Simulation summary

compound & symmetry & case & experiment & method & remark & maximum zone-center phonon frequency (no LO-TO splitting) [1/cm] \\
\hline
tetragonal Ir$_{2}$RhCu & I$\bar{4}$m2 & - & - & SevenNet-0 (machine-learned potential) & without LO-TO splitting & 201 \\
cubic ZrNiCuAl & F$\bar{4}$3m & - & - & r2SCAN & without LO-TO splitting & 280 \\
trigonal TaTiC & P31m & - & - & PBEsol & without LO-TO splitting & 672 \\
Mg3AlGaSe6 & R3m & +1.5% uniaxial strain along [1-100] & - & r²SCAN+D3(BJ) & without LO-TO splitting & 369 \\
V2Ru3Zn & P4/mmm & -2.4% uniaxial strain along [001] & - & PBEsol & without LO-TO splitting & 288 \\
3R-tungsten diselenide & - & - & WSe2 (P63/mmc): highest zone-centre phonon 310 cm⁻¹ (resonant Raman scattering) & r²SCAN+D3(BJ) & without LO-TO splitting & 309 \\
orthorhombic In$_{4}$NAs$_{3}$ & Amm2 & -1.5% (001) biaxial strain & - & HSE06 & without LO-TO splitting & 450 \\
Ti4NbCo3 & P4/mmm & - & - & PET-OMat-S (machine-learned potential) & without LO-TO splitting & 299 \\
Ba4FeCuO6 & C2/m & - & - & PET-OMat-S (machine-learned potential) & without LO-TO splitting & 633 \\
EuLaPd2Sb2 & P-3m1 & - & - & PET-OMat-S (machine-learned potential) & without LO-TO splitting & 183 \\
monoclinic Cd$_{3}$ZnSe$_{3}$Te & Cm & - & - & Stillinger-Weber (force field) & without LO-TO splitting & 298 \\
orthorhombic calcium indate (CaIn$_{2}$O$_{4}$) & Cmcm & +0.5% (100) biaxial strain & - & HSE06 & without LO-TO splitting & 630 \\
monoclinic Ge$_{2}$STe$_{3}$ & Cm & -0.8% (001) biaxial strain & - & r²SCAN+D3(BJ) & without LO-TO splitting & 384 \\
Cd₄SSeTe₂ & Cm & - & - & HSE06 & without LO-TO splitting & 257 \\
rhombohedral RbNa$_{2}$P & R$\bar{3}$m & - & - & PBEsol & without LO-TO splitting & 219 \\
orthorhombic SnZn$_{4}$S$_{5}$ & Imm2 & - & - & PBEsol & without LO-TO splitting & 329 \\
rhombohedral SnIn$_{2}$S$_{2}$Te$_{2}$ & R3m & - & - & r²SCAN+rVV10 & without LO-TO splitting & 225 \\
hexagonal CsPbCO$_{3}$F & P$\bar{6}$m2 & +0.5% (0001) biaxial strain & unstrained CsPbCO3F (P-6m2): highest zone-centre phonon 1407 cm⁻¹ (vibrational spectroscopy) & PBEsol & without LO-TO splitting & 1409 \\
Mg2AlGeP & P21/m & - & - & PBEsol & without LO-TO splitting & 406 \\
Mg2Cd3Se5 & R3m & - & - & PBEsol & without LO-TO splitting & 308 \\
tetragonal B$_{2}$Al$_{3}$As$_{5}$ & I$\bar{4}$m2 & - & - & r2SCAN & without LO-TO splitting & 614 \\
rhombohedral Hg$_{2}$SeTe & R3m & - & - & LDA & without LO-TO splitting & 128 \\
tetragonal In$_{2}$AlP$_{2}$As & I$\bar{4}$m2 & +1.6% (001) biaxial strain & - & GFN1-xTB (tight binding) & without LO-TO splitting & 353 \\
rock-salt silver chloride & Fm$\bar{3}$m & +0.8% uniaxial strain parallel to [111] & unstrained AgCl (Fm-3m): highest zone-centre phonon 119 cm⁻¹ (25 K, far-infrared reflection) & PBEsol & without LO-TO splitting & 118 \\
monoclinic gadolinium pyrosilicate (Gd$_{2}$Si$_{2}$O$_{7}$) & C2/m & +0.75% (100) biaxial strain & - & PBEsol & without LO-TO splitting & 1045 \\
trigonal MoPt$_{2}$Au$_{2}$ & P$\bar{3}$m1 & - & - & PBEsol & without LO-TO splitting & 232 \\
monoclinic Sn$_{6}$SeTe$_{5}$ & C2/m & - & - & PET-OMAD-S (machine-learned potential) & without LO-TO splitting & 127 \\
orthorhombic In$_{5}$P$_{3}$As$_{2}$ & Imm2 & - & - & PET-OMAD-S (machine-learned potential) & without LO-TO splitting & 322 \\
cubic TiCoCuGa & F$\bar{4}$3m & P = 4 GPa & - & r2SCAN & without LO-TO splitting & 277 \\
trigonal Zr$_{3}$NiIn$_{2}$ & P$\bar{3}$m1 & - & - & PET-OMat-S (machine-learned potential) & without LO-TO splitting & 214 \\
rhombohedral CdPb$_{3}$Se$_{3}$Te & R3m & - & - & r2SCAN & without LO-TO splitting & 175 \\
orthorhombic V$_{3}$PtB$_{4}$ & Pmmm & - & - & PET-OMat-S (machine-learned potential) & without LO-TO splitting & 875 \\